Q: What does PW91 give for rhombohedral BiAlO3 in No. 161 (+2.4% uniaxial strain along [0001], other dimensions held)?
A: The calculated direct gap Eg,dir is 3.110 eV.

Task: estimate the HSE06@PBE result for Cs2Pb2Cl3I3 in No. 25.
Answer: calculated direct gap Eg,dir 2.419 eV

Task: estimate the r2SCAN result for PbS in No. 194.
Answer: harmonic average of the effective mass of holes over crystal directions 0.295 m_e
Experimentally, PbS (Fm-3m) has a hole mass of 0.1 m_e.

Task: estimate the SevenNet-l3i5 (machine-learned potential) result for GeZr2O6 in No. 139.
Answer: formation enthalpy -2.48 eV/atom

Task: estimate the PET-OMAD-S (machine-learned potential) result for AgCu2 in No. 164.
Answer: cell volume per atom 13.3 Å^3/atom

Task: estimate the r2SCAN result for cubic K2SiF6 (-1.5% uniaxial strain along [111]) (remark: without LO-TO splitting).
Answer: highest optical phonon frequency at Γ 734 cm-1
When unstrained K2SiF6 (Fm-3m) is measured, the highest zone-centre phonon is 740 cm⁻¹ (powder, infrared absorption in Nujol mull).

Q: What does PBEsol give for NiCu4 in No. 166 (+1.2% shear strain between [1-100] and [0001])?
A: The electronic density of states near the Fermi level (within about 0.2 eV) is 0.472 states/eV per atom and the strain energy is 0.362 meV per atom.

Task: estimate the revPBE result for an ultrathin sheet of ZnO.
Answer: ionization energy 3.78 eV